Simulation summary

compound  symmetry  case  experiment  functional  remark  result
ordered SnS0.5Se0.5  R-3m  -  -  LDA  -  E_f -0.43 eV atom⁻¹
TaAlO4  C2/m  -1.5% uniaxial strain along [010], other dimensions held  -  PBE  -  mean NN distance 1.869 Å; shortest bond length from Ta to its first coordination sphere 1.820 Å; longest center-to-vertex distance in the Ta coordination polyhedron 2.294 Å
Sn2GeSi3N8  Pm  -3.6% uniaxial strain along [001], other dimensions held  -  PBE  -  mean NN distance 1.789 Å; shortest bond length from Sn to its first coordination sphere 1.985 Å; longest center-to-vertex distance in the Sn coordination polyhedron 2.074 Å
ZnSnSSe  -  two-dimensional (2D) nanosheet  -  HSE06  doubtful  EA 4.50 eV
MoNbS3  P21/m  -  -  PW91  -  density of electronic states g(E) within roughly 0.2 eV on either side of the Fermi level 0.352 states/eV per atom
ordered Sn0.5Ge0.25Si0.25  Pmm2  +1.5% biaxial strain in the (100) plane, other dimensions held  -  r2SCAN  -  mean NN distance 2.583 Å; shortest bond length from Ge to its first coordination sphere 2.508 Å; longest center-to-vertex distance in the Ge coordination polyhedron 2.677 Å
NiPtFe2  R-3m  -  -  PBEsol  -  density ρ 12.29 g/cm³; mean NN distance 2.515 Å; lattice parameter a 2.615 Å; unit-cell parameter c 25.02 Å; ⟨dNN⟩ (Pt site, 12-fold coordination) 2.642 Å
orthorhombic perovskite ZrSrO3  Pnma  +0.75% biaxial strain in the (001) plane  -  PBEsol  -  computed minimum vertical band gap 3.765 eV
Ni3Co  R-3m  -  -  MEAM (force field)  -  volume 11.0 Å³ per atom
FeCo2Ni  P4/mmm  -  -  SevenNet-l3i5 (machine-learned potential)  -  lowest optical-branch frequency at the BZ center (negative for an imaginary mode) 154.1 1/cm
ScTlSe2  R-3m  -  -  r2SCAN  -  volume 26.2 Å³ per atom
Nb6CN5  C2/m  -  -  optB88-vdW  doubtful: it includes the strain energy of another functional's geometry  E_f -1.26 eV atom⁻¹
AlGa2Sb3  Imm2  -2% uniaxial strain along [100]  -  PBEsol  -  lattice parameter a 4.255 Å; lattice constant b 13.02 Å; unit-cell parameter c 6.177 Å; density ρ 5.160 g/cm³; mean NN distance 2.639 Å; shortest bond length from Al to its first coordination sphere 2.650 Å
VWHfC3  P-3m1  at 15 GPa  -  optB88-vdW  -  volume 10.1 Å³ per atom
CdPbS2  R3m  on the lattice of PbCdSe2  -  HSE06@PBE  -  computed minimum vertical band gap 2.351 eV
ordered WS0.5Se1.5  -  two-dimensional (2D) nanosheet, +2% uniaxial strain in its plane, at right angles to a shortest lattice vector  -  PBEsol  -  electron band mass 0.30 mₑ
NiIr2Fe  P4/mmm  -  -  PBE  not the ground state  density of electronic states g(E) within roughly 0.2 eV on either side of the Fermi level 1.331 states/eV per atom; Fermi velocity averaged over the Fermi surface 3.217 10⁵ m/s; spin polarization ratio near the Fermi energy -12.07 %; maximum site-projected spin moment 2.014 Bohr magnetons
YSc2N3  Immm  -  -  PET-OMAD-S (machine-learned potential)  -  lowest optical-branch frequency at the BZ center (negative for an imaginary mode) 187.3 1/cm
Cr2Ta3HfC6  C2  spins ferromagnetic  -  r2SCAN  -  density of electronic states g(E) within roughly 0.4 eV on either side of the Fermi level 0.244 states/eV per atom; spin polarization ratio near the Fermi energy 9.23 %; maximum site-projected spin moment 2.524 Bohr magnetons
B6N5Sb  Cm  -  -  PBE+D3(BJ)  -  density ρ 2.872 g/cm³; mean NN distance 1.519 Å; lattice parameter a 13.11 Å; lattice constant b 2.547 Å; unit-cell parameter c 9.984 Å; lattice angle β of the conventional cell 117.1 degrees
Cu2TlBr3  Cmcm  -  -  PBEsol  -  computed band gap 1.79 eV
Al2Ti4CN  P-3m1  at 7.5 GPa  -  PBEsol  -  DOS at EF 0.467 states/eV per atom
Zr4Al2CN  P-3m1  -  -  WC  -  computed band gap 0.00 eV
Al2GaInO6  R3  -  -  r2SCAN  -  computed band gap 4.00 eV
SrPbF4  R-3m  -  -  GW (G0W0@PBE)  -  computed band gap 6.96 eV
LaNbO4  P-4m2  -  -  SCAN  doubtful: it includes the strain energy of another functional's geometry  E_f -3.08 eV atom⁻¹
zinc-blende InP  F-43m  +2.4% uniaxial strain along [001], other dimensions held  -  GFN1-xTB (tight binding)  -  lowest optical-branch frequency at the BZ center (negative for an imaginary mode) 319.0 1/cm
CuNiTi  I4mm  +1% uniaxial strain along [110]  -  PET-OMat-S (machine-learned potential)  -  volume 13.0 Å³ per atom
rock-salt HfC  Fm-3m  -  bulk modulus 242 GPa (room-temperature experiment of Brown et al. 1966)  PBE  -  B0 241 GPa
WC-type CrC  P-6m2  -1% biaxial strain in the (0001) plane  -  PBEsol  -  volume 7.9 Å³ per atom
CuRu4Ta2Ti3  P4mm  -  -  MACE-MPA-0 (machine-learned potential)  -  lowest optical-branch frequency at the BZ center (negative for an imaginary mode) 47.85 1/cm
Be2TaVC2  P-6m2  +0.75% biaxial strain in the (10-10) plane  -  PET-OMat-S (machine-learned potential)  -  volume 8.8 Å³ per atom